Computed values

- CsNaAsH [#156]: PET-OMat-S (machine-learned potential) lowest optical phonon at the zone centre (negative if imaginary) 52.45 cm⁻¹
- ordered Sn0.9Si0.1 [#82]: HSE06 hybrid DFT formation energy 0.0 eV per atom
- YV2Ge2 (yttrium vanadium germanide) [#139]: PET-OMat-S (machine-learned potential) formation energy -0.5 eV per atom
- In2Te (indium telluride) [#12]: r2SCAN meta-GGA density of states within about 0.2 eV of the Fermi level 0.208 states/eV per atom
- LiMn3S4F2 [P-3m1], -1% uniaxial strain along [11-20]: r2SCAN+rVV10 (remark: without LO-TO splitting) highest zone-center phonon frequency 385 cm⁻¹
- Ga2Al2S2TeSe3 [P1]: r2SCAN meta-GGA mean distance from Te to its 3 nearest neighbours 2.628 Å
- MgGa2SeS2Te [#1]: DFT (PBEsol) (remark: without LO-TO splitting) highest zone-center phonon frequency 336 cm⁻¹
- LaMg2Zn2 intermetallic [#12]: HSE06 hybrid DFT (remark: doubtful: it relaxed to a cell whose proportions differ from the given one's by over 8%) volume 24 Å³ per atom
- InSe [C2/m], -4.5% uniaxial strain along [001]: vdW-DF2 energy relative to the unstrained cell 1.828 meV/atom, uniaxial stress, positive in tension -0.379 GPa
- NbIr3 intermetallic [#166]: DFT (PBEsol) transverse speed of sound in a polycrystal 3.462 km/s, elastic Debye temperature 466.9 K
- ordered W0.5Mo0.5Pt [#25]: r2SCAN meta-GGA volume 15 Å³ per atom
- BaYTe2F [#123]: DFT (PBEsol) (remark: doubtful) mean electronic relative permittivity 7.485, mean lattice thermal conductivity at 300 K 2.766 W/(m K), lattice thermal conductivity across the c axis at 300 K 2.176 W/(m K), lattice thermal conductivity along the c axis at 300 K 3.946 W/(m K), mean lattice thermal conductivity at 300 K with a single isotope of each element 2.775 W/(m K), long-wavelength refractive index (mean over directions) 2.736
- YAl2S3 [P-3m1]: DFT-LDA (remark: doubtful: it includes the strain energy of another functional's geometry) formation energy -1.2 eV per atom
- ordered InP0.5Sb0.5 [#156]: PET-MAD-S 1.6 (machine-learned potential) formation energy -0.2 eV per atom
- ordered In0.5Ga2.5BSb4 [#160], -1% uniaxial strain along [11-20]: HISS energy relative to the unstrained cell 0.640 meV/atom, uniaxial stress, positive in tension -0.909 GPa
- ZrPtGa [P63/mmc]: DFT (PBEsol) (remark: without LO-TO splitting) highest zone-center phonon frequency 258 cm⁻¹
- Cd3Zn3Te5Se [Cm], on the lattice of Pb3Zn3Te5Se: vdW-DF2 calculated smallest direct gap 0.484 eV
- LaAuSe2 (lanthanum gold selenide) [#12], -3% biaxial strain in the (001) plane: DFT (PBEsol) volume 28 Å³ per atom
- MgLaCu2 [P63/mmc]: HSE06 hybrid DFT (remark: doubtful: it includes the strain energy of another functional's geometry) formation energy -0.2 eV per atom
- B1 InP, -2.25% uniaxial strain along [111]: r2SCAN meta-GGA lattice constant a 5.481 Å, density 5.886 g/cm³, mean distance to the nearest neighbour 2.740 Å, shortest distance from In to its first shell of neighbours 2.740 Å, longest distance from In to its first shell of neighbours 2.740 Å, mean transverse strain 0.707 % [experiment: unstrained InP (cubic -43m, F-43m): density 4787 kg/m³]
- ordered Hg0.5Cd0.5Se [#160]: DFT (PBEsol) volume 28 Å³ per atom
- As2OS2 [Cmc21]: HSE06+D3(BJ) calculated smallest direct gap 1.745 eV
- CsMg4PAs2 [#123]: DFT (PBEsol) volume 26 Å³ per atom
- In2Ga5N7 (indium gallium nitride) [#119]: DFT (PBEsol) (remark: doubtful) static dielectric constant 12
- FeCoAl2 intermetallic [#225], at 5 GPa: r2SCAN meta-GGA (remark: without LO-TO splitting) highest zone-center phonon frequency 393 cm⁻¹
- MnRuCoAl [F-43m]: HSE06 hybrid DFT (remark: doubtful) volume 14 Å³ per atom
- TiRhCuGa intermetallic [#216], +2.4% biaxial strain in the (111) plane, other dimensions held: r2SCAN meta-GGA (remark: without LO-TO splitting) highest zone-center phonon frequency 225 cm⁻¹
- AuSn2 [Pnnm]: PET-OMat-S (machine-learned potential) volume 27 Å³ per atom [experiment: AuSn2 (Pbca): volume 23.88 Å³/atom (diffraction)]
- CuAg3Ge2Se2Te4 [#1]: DFT (PBEsol) formation energy -0.1 eV per atom
- Sr4Sb2O [#107], +2.4% biaxial strain in the (001) plane: r2SCAN meta-GGA lowest optical phonon at the zone centre (negative if imaginary) 48.97 cm⁻¹
- CoGe (cobalt germanide) [#191]: r2SCAN+rVV10 volume 13 Å³ per atom
- WPtRh intermetallic [#129], on the lattice of WPtCu: HSE06 hybrid DFT lowest optical phonon at the zone centre (negative if imaginary) 45.38 cm⁻¹